First-principles data

- fluorite-type PtAl2 [Fm-3m], +4.5% biaxial strain in the (110) plane: PET-OMAD-S (machine-learned potential) atomic volume 17 Å^3/atom [observed: unstrained PtAl2 (Fm-3m): volume 17.20 Å³/atom (diffraction)]
- cubic Ti4FeRe3 [Im-3m]: PET-OMAD-S (machine-learned potential) shear sound speed (polycrystalline) 2.533 km/s, θD^el 349.7 K
- T2-MgAl2C2 [P-3m1]: PET-OMat-S+D3(BJ) (machine-learned potential) atomic volume 11 Å^3/atom [observed: volume 11.49 Å³/atom (298 K, diffraction)]
- WRu2Ag [Fm-3m]: GGA-PBEsol lowest zone-center optical phonon frequency (negative if imaginary) 118.0 1/cm
- antifluorite sodium selenide, +2% biaxial strain parallel to (110): DFT-LDA atomic volume 25 Å^3/atom [observed: unstrained Na2Se (Fm-3m): volume 26.31 Å³/atom (diffraction)]
- rock-salt tantalum carbide: GGA-PBEsol D(E) averaged from about 0.2 eV below to about 0.2 eV above EF 0.313 states/eV per atom, avg. Fermi velocity vF 9.623 10⁵ m/s, orientationally averaged unscreened plasma frequency 8.310 eV, direction-averaged ρλ 6.938 10⁻¹⁶ Ω m² [observed: plasma energy 7.9 eV (fit to optical phase data)]
- SrAlSiH [P3m1]: rev-vdW-DF2 calculated lowest direct bandgap 1.321 eV
- hexagonal YGa2 [P6/mmm], +1.2% biaxial strain parallel to (0001): GGA-PBE D(E) averaged from about 0.2 eV below to about 0.2 eV above EF 0.463 states/eV per atom, avg. Fermi velocity vF 5.931 10⁵ m/s
- orthorhombic In3PSb2 [Imm2]: GGA-PBE E_f -0.1 eV atom⁻¹
- cubic lithium antimonide: PBEsol+D3 calculated bandgap energy 0.7 eV [observed: band gap 1.25 eV (β)]
- cubic Na2O (sodium oxide) [Fm-3m]: GW (G0W0@PBE) calculated bandgap energy 3.7 eV
- α-yttrium dicarbide, uniaxial [001] strain of -2%: r2SCAN meta-GGA lowest zone-center optical phonon frequency (negative if imaginary) 319.9 1/cm, basal-plane resistivity due to electron-phonon scattering at 300 K 19.27 micro-ohm cm, e-ph resistivity at 300 K (I ∥ c) 9.188 micro-ohm cm, λep 0.589, electron mean free path at 300 K 7.697 nm [observed: unstrained YC2 (CaC2 type, I4/mmm): resistivity 30 μΩ cm (polycrystal, 293 K, hot-pressed, 3-20% porosity); unstrained YC2 (I4/mmm): resistivity 88.7 μΩ cm (293 K)]
- cubic MgNi2Sn [Fm-3m]: r2SCAN meta-GGA E_f -0.3 eV atom⁻¹
- tetragonal NiRhAl2 [P4/mmm]: r2SCAN meta-GGA D(E) averaged from about 0.2 eV below to about 0.2 eV above EF 0.405 states/eV per atom, avg. Fermi velocity vF 4.907 10⁵ m/s
- delafossite CuLaO2: GGA-PBEsol calculated lowest direct bandgap 2.419 eV
- alpha-B [R-3m], -1% biaxial strain in the (0001) plane: optB86b-vdW (remark: doubtful) me* 1.01 m0 [observed: unstrained B (β-rhombohedral, R-3m): electron mass 4.5 m_e]
- zinc-blende GeC [F-43m]: PBE+D3 polycrystalline shear modulus in the Voigt-Reuss-Hill approximation 152.2 GPa, E_VRH 354.0 GPa, Poisson's ratio from the Hill-averaged bulk and shear moduli 0.163, polycrystalline P-wave velocity 8.091 km/s, shear sound speed (polycrystalline) 5.133 km/s, θD^el 730.7 K
- Ta2Si [I4/mcm]: r2SCAN meta-GGA ρλ along the c-axis 15.05 10⁻¹⁶ Ω m²
- zinc-blende aluminum arsenide, uniaxial [001] strain of +0.5%: PBE+D3(BJ) (remark: doubtful) me* 0.31 m0 [observed: unstrained AlAs (F-43m): electron mass 0.71 m_e (density-of-states, X minimum)]
- zinc-blende beryllium oxide: Tersoff (force field) atomic volume 7 Å^3/atom [observed: BeO (P63mc): volume 6.90 Å³/atom (diffraction)]
- zinc-blende boron phosphide [F-43m]: GGA-PBEsol a-axis length 4.520 angstrom, ρ 3.004 g/cc, mean nearest-neighbor separation 1.957 angstrom [observed: a = 4.538 Å (zincblende, 298 K), density 2.9 g/cm³ (cubic, 298 K)]
- cubic BeWO4 (beryllium tungstate) [F-43m]: HSE06@PBE calculated lowest direct bandgap 6.776 eV
- cubic C (carbon) [Fd-3m], +1% biaxial strain parallel to (001): GGA-PBE calculated bandgap energy 3.8 eV [observed: unstrained C (diamond, Fd-3m): band gap 5.5 eV (bulk)]
- corundum-type gallium oxide: PBE0@PBE calculated lowest direct bandgap 5.325 eV [observed: smallest direct gap 5.32 eV (corundum)]